HSE06 gives Zn3La2Si (#69) a density of states within about 0.4 eV of the Fermi level of 0.572 states/eV per atom.
In experiments on unstrained GaNi2Ti (Fm-3m), the volume is 12.71 Å³/atom (diffraction). PBEsol predicts that GaNi2Ti (#123) (+1.6% biaxial strain parallel to (001)) has a volume of 13 Å³ per atom.
r2SCAN gives NiHfGe (#62) (remark: doubtful: the average over energy may be far from the value at the Fermi level itself, and can even change the other way) a density of states within about 0.4 eV of the Fermi level of 0.350 states/eV per atom.
PBEsol gives Ta2Mo8AlNi (P-1) (remark: without LO-TO splitting) a top optical phonon of 335 cm⁻¹.
r2SCAN predicts that Pb2AlBiO6 (Fm-3m) has a volume of 13 Å³ per atom.
In experiments on Ne (solid, Fm-3m), the electron mass is 0.5 m_e (from Wannier series of Xe impurity, impurity exciton spectra). HSE06+D3 gives Ne (neon) (#225) a mean electron mass of 0.77 electron masses.
r2SCAN gives TiZrK2O6 (#8) (+1.6% [100] uniaxial strain) a mean electron mass of 1.66 electron masses.
Experiment gives unstrained GaAs (ZnS type, F-43m) a band gap of 1.35 eV (298 K). r²SCAN-L gives GaAs (P63/mmc) (on the lattice of AlAs) a computed band gap of 0.0 eV.
MACE-MPA-0 (machine-learned potential) predicts that Al5NPAs3 (Imm2) has a lowest optical phonon at the zone centre (negative if imaginary) of 67.27 cm⁻¹.
PBEsol predicts that InNi2Cu2Zr (#115) has an energy of formation of -0.3 eV per atom.
AM05 gives InNiRhMn (#47) a net moment of 1.1 μB per atom.
PBEsol gives Ca2PtAu (Amm2) (+2.4% uniaxial strain along [100], other dimensions held) a density of states within about 0.2 eV of the Fermi level of 0.355 states/eV per atom, a mean Fermi velocity of 6.768 10⁵ m/s, an energy relative to the unstrained cell of 3.910 meV/atom and a uniaxial stress, positive in tension of 2.256 GPa.
Measurements on MnTe2 (pyrite, Pa-3) find an ordered moment of 5 μB (for Mn). LDA gives MnTe2 (Cmce) a density of states within about 0.2 eV of the Fermi level of 0.695 states/eV per atom, a spin polarisation near the Fermi level of -44.97 % and a largest spin moment on one atom of 2.287 μB.
r2SCAN predicts that AlSn5Co6 (#65) (in the ferromagnetic phase) has a lattice constant a of 4.352 Å, a lattice constant b of 13.10 Å, a lattice constant c of 6.150 Å, a density of 9.224 g/cm³ and a mean distance to the nearest neighbour of 2.630 Å.
PBEsol+DMFT gives Hf6VCrMn8 (I4/mmm) a largest lasting moment of a d shell in the paramagnet of 0.453 μB, a largest instantaneous moment of a d shell of 2.088 μB and a mass enhancement of the quasiparticles of 1.447.
rVV10 gives C10H11NTe (#2) (P = 2 GPa) (remark: doubtful: the cell isn't fully relaxed) a hole mass (harmonic mean over directions) of 1.962 m_e.
optB88-vdW gives NbSnVS6 (#146) a density of states within about 0.2 eV of the Fermi level of 0.543 states/eV per atom, a spin polarisation near the Fermi level of 59.13 % and a largest spin moment on one atom of 0.835 μB.
PET-OMat-S (machine-learned potential) gives CuV5Si2 (#115) (remark: without LO-TO splitting) a top optical phonon of 369 cm⁻¹.
optB86b-vdW predicts that W3HfN2 (#99) has a density of states within about 0.2 eV of the Fermi level of 0.331 states/eV per atom.
r2SCAN gives VPt (Pm-3m) a net moment of 1.4 μB per atom.
PBEsol predicts that Ni5Si (#59) (in the ferromagnetic phase) has a volume of 10 Å³ per atom.
optB86b-vdW gives CoCr (#62) a computed band gap of 0.0 eV.
PBEsol gives InLa4Te2S (#139) a computed band gap of 0.0 eV.
PBEsol predicts that BiTlCuCs (#160) has a density of states within about 0.2 eV of the Fermi level of 0.250 states/eV per atom and a mean Fermi velocity of 4.160 10⁵ m/s.